DFT results

Compound, Space group, System, Method, Remark, Result, observed
CHf2N2Zr, No. 44, -, PET-OMAD-S (machine-learned potential), -, arithmetic mean of the Voigt and Reuss shear moduli 157.6 GPa; VRH-averaged elastic modulus E 388.3 GPa; isotropic Poisson ratio (VRH) 0.232; longitudinal sound speed in the polycrystalline material 6.282 km/s; vt (polycrystal) 3.710 km/s; Debye temperature ΘD from the average sound velocity 537.5 K, -
YSc4N5, Immm, -, PET-OMAD-S (machine-learned potential), -, arithmetic mean of the Voigt and Reuss shear moduli 151.2 GPa; VRH-averaged elastic modulus E 359.6 GPa, -
wurtzite BAs, P63mc, -, MS2, -, arithmetic mean of the Voigt and Reuss shear moduli 138.4 GPa; VRH-averaged elastic modulus E 316.6 GPa; c11 350.2 GPa; c12 60.45 GPa; c13 29.50 GPa, "BAs (cubic, F-43m): shear modulus 128 GPa, Young's modulus 388 GPa (single crystal)"
MnS, Cmc21, -, PET-OMat-S+D3(BJ) (machine-learned potential), doubtful, arithmetic mean of the Voigt and Reuss shear moduli 15.30 GPa; VRH-averaged elastic modulus E 41.17 GPa; isotropic Poisson ratio (VRH) 0.346; longitudinal sound speed in the polycrystalline material 4.402 km/s; vt (polycrystal) 2.138 km/s; Debye temperature ΘD from the average sound velocity 256.9 K, "MnS (NaCl type, Fm-3m): Debye temperature 420 K (from elastic constants)"
intermetallic NbFe2Al, No. 225, lattice fixed to that of VFe2Al, MACE-MPA-0 (machine-learned potential), -, arithmetic mean of the Voigt and Reuss shear moduli 166.2 GPa; VRH-averaged elastic modulus E 433.2 GPa; c11 565.7 GPa; c12 267.4 GPa; c44 178.7 GPa; isotropic Poisson ratio (VRH) 0.303, -
RbVNiO6, Imma, -, PET-OMat-S (machine-learned potential), -, arithmetic mean of the Voigt and Reuss shear moduli 46.15 GPa; VRH-averaged elastic modulus E 114.8 GPa; isotropic Poisson ratio (VRH) 0.243; longitudinal sound speed in the polycrystalline material 5.799 km/s; vt (polycrystal) 3.378 km/s; Debye temperature ΘD from the average sound velocity 471.1 K, -
FeSi (iron monosilicide), No. 198, lattice fixed to that of RuSi, MACE-MPA-0 (machine-learned potential), -, arithmetic mean of the Voigt and Reuss shear moduli 68.05 GPa; VRH-averaged elastic modulus E 129.0 GPa; c11 115.9 GPa; c12 0.42 GPa; c44 75.93 GPa; isotropic Poisson ratio (VRH) -0.052, "unstrained FeSi (P213): shear modulus 116.5 GPa (ultrasonic interferometry with synchrotron X-rays), Young's modulus 310 GPa, C11 346.3 GPa (single crystal, 6.5 K, ultrasonic pulse-echo), C12 113 GPa (single crystal, 300 K), C44 125.2 GPa (single crystal, 300 K)"
CdHgSSe, Pmm2, -, Stillinger-Weber (force field), -, arithmetic mean of the Voigt and Reuss shear moduli 28.09 GPa; VRH-averaged elastic modulus E 72.60 GPa; isotropic Poisson ratio (VRH) 0.292; longitudinal sound speed in the polycrystalline material 3.789 km/s; vt (polycrystal) 2.053 km/s; Debye temperature ΘD from the average sound velocity 229.0 K, -